Computed values

layered Cs3Sb2I9 | r2SCAN+D4 | average volume per atom: 46.3 Å^3/atom; vs experiment: volume = 45.73 Å³/atom (diffraction)
zincochromite (ZnCr2O4) | RPBE | average volume per atom: 10.8 Å^3/atom; vs experiment: volume = 10.32 Å³/atom (298 K, diffraction)